DFT results

Cs2TlAsBr6 (Fm-3m) / PET-OMAD-S (machine-learned potential) / atomic volume 36.5 Å^3/atom
WMoSeTe3 (P3m1) / LDA / computed band gap E_g 0.58 eV
wurtzite ZnS, +1.5% biaxial strain parallel to (10-10) / PBEsol (remark: without LO-TO splitting) / highest-frequency Γ mode without LO–TO splitting 325 cm^-1; vs experiment: unstrained ZnS (F-43m): highest zone-centre phonon = 276.9 cm⁻¹ (inelastic neutron scattering at room temperature)
CuIn4 (I4/mmm) / PET-OMat-S (machine-learned potential) (remark: doubtful: it relaxed to a cell whose proportions differ from the given one's by over 8%) / ΔH_f 0.05 eV per atom
InBSb2 (R3m) / TPSS / atomic volume 26.4 Å^3/atom
MnCr2O4 (F-43m) / PBEsol / ΔH_f -1.82 eV per atom
HfGeZrTiO8 (I-4), +2.4% biaxial strain parallel to (001) / PBEsol (remark: doubtful) / orientationally averaged effective hole mass (harmonic average) 2.276 m_e
KScZr2O6 (P4/mmm) / PBEsol / ΔH_f -2.92 eV per atom
SnGe2Te3 (P-3m1), +1% biaxial strain parallel to (0001) / PET-OMat-S (machine-learned potential) / strain energy per atom 1.027 meV atom⁻¹ / direction-averaged in-plane stress σ_ip (positive for tension) 0.565 GPa
GaS (P-6m2), same cell size and shape as GaSe / PBE+D3(BJ) / min. optical phonon freq. at Γ (imag. as negative) 14.40 cm^-1
YFe6Ga6 (Immm) / PBE / electronic DOS in a window of about ±0.4 eV centered on the Fermi energy 0.518 states/eV per atom / spin polarisation in the vicinity of the Fermi level -23.45 % / maximum spin magnetic moment on a single atom 1.913 μ_B; vs experiment: YFe6Ga6 (alloy, I4/mmm): ordered moment = 1.68 μB (for Fe, 15 K, neutron powder diffraction)
TaNbW2Se8 (P-6m2) / r2SCAN+rVV10 (remark: doubtful: it includes the strain energy of another functional's geometry) / ΔH_f -0.76 eV per atom